Within r²SCAN, CaLaMnSbO6 (Pc) is found to have a volume of 12.8 Å³ per atom.
Within HSE06, calcite LuBO3 (R-3c) is found to have a formation energy of -3.20 eV per atom.
Within r²SCAN, GdBN$_{2}$ (R$\bar{3}$c, rhombohedral) is found to have a volume of 11.5 Å³ per atom.
the Y$_{2}$BC$_{2}$(103) surface (I4/mmm, tetragonal) was studied in r²SCAN, where its surface energy equals 1.69 J/m².
Within r²SCAN, KNaTiO$_{3}$ (C2/c, monoclinic) is found to have a formation energy of -2.68 eV per atom.
Within r2SCAN+U, Ni$_{7}$(PO$_{4}$)$_{6}$ (P$\bar{1}$, triclinic) is found to have a shear modulus of 50 GPa and a Young's modulus of 130 GPa.
Within G0W0@r2SCAN, K$_{3}$Ag$_{9}$Sb$_{4}$S$_{12}$ (I$\bar{4}$, tetragonal) is found to have a calculated excess of the least direct gap over the band gap by G0W0, before the exciton of 0.09 eV.
AgInGeSe$_{4}$ (I$\bar{4}$, tetragonal) was studied in r²SCAN, where its formation energy equals -0.45 eV per atom.
ErMn$_{2}$B$_{6}$ (Immm, orthorhombic) was studied in r²SCAN, where its shear modulus equals 179 GPa and its Young's modulus equals 418 GPa.
Sc$_{3}$Ru$_{2}$Ge$_{3}$ (Cmcm, orthorhombic) was studied in r²SCAN, where its formation energy equals -0.81 eV per atom.
Within r2SCAN+U, with HSE06's ε∞, AlTi$_{2}$O$_{5}$ (Cmc2$_{1}$, orthorhombic) is found to have a static dielectric constant of 16.0.
SrMg$_{9}$Al$_{3}$ (C2/m, monoclinic) was studied in PBEsol, where its density equals 2.21 g/cm³, its energy above competing phases equals 13 meV/atom and its states at Fermi level equals 0.41 per eV per atom.
Mo$_{2}$BeB (Amm2, orthorhombic) was studied in r²SCAN, where its resistivity at 300 K of a square wire 8 nm wide in r2SCAN, with any correction for spin-orbit coupling equals 21.2 μΩ cm, its Drude lifetime of the electrons at 300 K in r2SCAN, with any correction for spin-orbit coupling equals 10.5 fs, its phonon-limited resistivity at 77 K by Ziman's formula equals 1.31 μΩ cm, its plasma energy in r2SCAN, with any correction for spin-orbit coupling equals 5.52 eV, its rise of the phonon-limited resistivity with temperature at 300 K in r2SCAN, with any correction for spin-orbit coupling equals 0.423 % per K and its ratio of the highest to the lowest resistivity by direction in r2SCAN, with any correction for spin-orbit coupling equals 1.71.
V4MoMn (P4/mmm) was studied in r2SCAN+DMFT at 600 K with a fixed double counting (remark: with mostly assumed scattering), where its paramagnet's electronic thermal conductivity at 600 K by DMFT equals 72.6 W/(m K).
Within r2SCAN+rVV10, the Li$_{2}$(OH)I(111) surface (Pnma, orthorhombic) is found to have a surface energy of 0.32 J/m².
SrLu2S4 (Pnma) was studied in HSE06+D3, where its net magnetic moment equals 0.00 μB per atom.
Within r²SCAN, La$_{2}$SnO$_{5}$ (Pnma, orthorhombic) is found to have a net magnetic moment of 0.00 μB per atom.
Within r2SCAN's bands fitted to HSE06's (with spin-orbit coupling), Y$_{2}$CSe (R$\bar{3}$m, rhombohedral) (temperature: 600, bands: hse06, doping: 19) is found to have a band gap of the bands used, in HSE06 with spin-orbit coupling, negative for an overlap of 0.29 eV.
ScHfNb$_{2}$C$_{4}$ (R3m, rhombohedral) was studied in r²SCAN, where its density equals 8.01 g/cm³, its energy above competing phases equals 43 meV/atom and its states at Fermi level equals 0.27 per eV per atom.
the AgAlTeS(110) surface (Cc, monoclinic) was studied in r2SCAN+rVV10, where its surface energy equals 0.48 J/m².
Sr2MnSi2O7 (P-421m) was studied in r2SCAN+U, where its volume equals 14.2 Å³ per atom. As measured, Sr2MnSi2O7 (P-421m) has a volume of 14.21 Å³/atom (293 K, diffraction).
sphalerite ZnTe was studied in G0W0@r2SCAN (with r2SCAN's spin-orbit coupling added), where its calculated excess of the least direct gap over the band gap by G0W0 with spin-orbit coupling equals 0.00 eV.
Within Boltzmann equation in r2SCAN, with Te's mass set to 32.1, Cd$_{5}$TeS$_{4}$ (I$\bar{4}$, tetragonal) (temperature: 300, mass of: Te, mass: 32.1) is found to have a mean lattice thermal conductivity at 300 K by the Boltzmann equation in r2SCAN, with one element's mass changed of 8.53 W/(m K), a lattice thermal conductivity in its best direction at 300 K by the Boltzmann equation in r2SCAN, with one element's mass changed of 8.93 W/(m K), a lattice thermal conductivity in its worst direction at 300 K by the Boltzmann equation in r2SCAN, with one element's mass changed of 7.74 W/(m K), a ratio of the best direction's lattice thermal conductivity to the worst's at 300 K by the Boltzmann equation in r2SCAN, with one element's mass changed of 1.15, a mean lattice thermal conductivity with one isotope of each element at 300 K by the Boltzmann equation in r2SCAN, with one element's mass changed of 8.74 W/(m K) and a mean width of the phonons, as a share of their frequency, at 300 K by the Boltzmann equation in r2SCAN, with one element's mass changed of 0.95 %.
Within r²SCAN, the Hf$_{2}$ZrGaC(150) surface (Cmcm, orthorhombic) is found to have a work function of 3.59 eV.
Within Boltzmann equation in PET-OMat, on a structure that the potential relaxed and DFT didn't, Ni$_{4}$(PO$_{4}$)$_{3}$ (I$\bar{4}$2d, tetragonal) (temperature: 300, grain: 20) is found to have a mean width of the phonons, as a share of their frequency, at 300 K by the Boltzmann equation in a learned potential of 1.85 %, a share of the lattice thermal conductivity that is tunnelling between modes at 300 K by the Boltzmann equation in a learned potential of 12.66 %, a share of the heat-carrying phonons' scattering that is by four-phonon collisions at 300 K by the Boltzmann equation in a learned potential of 3.3 % and a free path beyond which half of the heat is carried at 300 K by the Boltzmann equation in a learned potential of 24.7 nm.
Within r²SCAN, Ti$_{4}$Re$_{3}$Ni (P4/mmm, tetragonal) is found to have a volume of 14.6 Å³ per atom.
GeSbS (P$\bar{1}$, triclinic) was studied in r2SCAN+rVV10, where its bulk modulus equals 21 GPa.
Within r²SCAN, CdIn$_{2}$S$_{4}$ (Fd$\bar{3}$m, cubic) is found to have a formation energy of -0.82 eV per atom.
Sc$_{2}$SbTe (P6$_{3}$/mmc, hexagonal) was studied in isotropic Eliashberg theory in r2SCAN, where its superconducting temperature by isotropic Eliashberg theory in r2SCAN equals 0.0 K.
the Al$_{2}$Se$_{3}$(100) surface (Cc, monoclinic) was studied in r²SCAN (remark: perhaps lowered by a distortion), where its surface energy equals 0.51 J/m².
Within time-dependent r2SCAN, Mn₂YSi₂ (I4/mmm) is found to have a main peak of electron energy loss by TDDFT of 18.4 eV.
K$_{3}$MnO$_{3}$ (P2$_{1}$/c, monoclinic) was studied in HSE06, on the structure from r2SCAN, of the electrons alone, at long wavelengths, where its birefringence equals 0.171 and its refractive index equals 1.698.